DFT results

Within HSE06, Cd2 K2 Se1 Te2 (C2/m) is found to have a calculated lowest direct bandgap of 2.27 eV, a calculated E_gap with SO coupling of 2.05 eV and a calculated lowest direct bandgap including spin-orbit interaction of 2.05 eV.
F6 K2 Rb1 U1 (R3) was studied in HSE06, where its calculated lowest direct bandgap equals 1.59 eV.
Within HSE06, RbAgCdBr4 (P21/m) is found to have a calculated lowest direct bandgap of 3.56 eV and a calculated E_gap with SO coupling of 3.50 eV.
Within r2SCAN+rVV10, C₁₀H₁₁CrNO₂ (P2₁/m) is found to have a calculated lowest direct bandgap of 3.06 eV.
P1 Rb1 S4 Sr1 (P2₁/m) was studied in HSE06, where its calculated lowest direct bandgap equals 3.68 eV and its calculated E_gap with SO coupling equals 3.68 eV.
Ba1 Li2 Se4 Ti1 (I4̄2m) was studied in HSE06, where its calculated lowest direct bandgap equals 2.52 eV and its calculated E_gap with SO coupling equals 2.50 eV.
Within HSE06, Br1 Cl5 Li6 (C2/m) is found to have a calculated lowest direct bandgap of 7.25 eV and a calculated E_gap with SO coupling of 7.15 eV.
When MoO3 (Pnma) is measured, the optical gap is 3.05 eV (direct edge, optical spectra). When MoO3 (orthorhombic alpha-MoO3, Pnma) is measured, the smallest direct gap is 3.2 eV (nanostructure, diffuse reflectance spectroscopy). Within GW (G0W0@r2SCAN), MoO₃ (molybdenum(VI) oxide) (Pc) is found to have a calculated lowest direct bandgap of 3.92 eV, a QP weight at the VBM of 0.72, a Z_CBM of 0.77, a calculated E_gap with SO coupling of 3.75 eV and a calculated lowest direct bandgap including spin-orbit interaction of 3.88 eV.
Within r2SCAN+U+rVV10, Br7 Mn2 Na2 (C2/m) is found to have a calculated lowest direct bandgap of 0.44 eV.
C₁₀H₁₂I₂N₂ (P1̄) was studied in HSE06, where its calculated lowest direct bandgap equals 3.31 eV, its calculated E_gap with SO coupling equals 3.06 eV and its calculated lowest direct bandgap including spin-orbit interaction equals 3.08 eV.
Within HSE06, Fe1 O6 Ru1 Sr2 (Fm3̄m) is found to have a calculated lowest direct bandgap of 2.37 eV.
Within HSE06, CaAg(SO4)2 (P-1) is found to have a calculated lowest direct bandgap of 2.21 eV.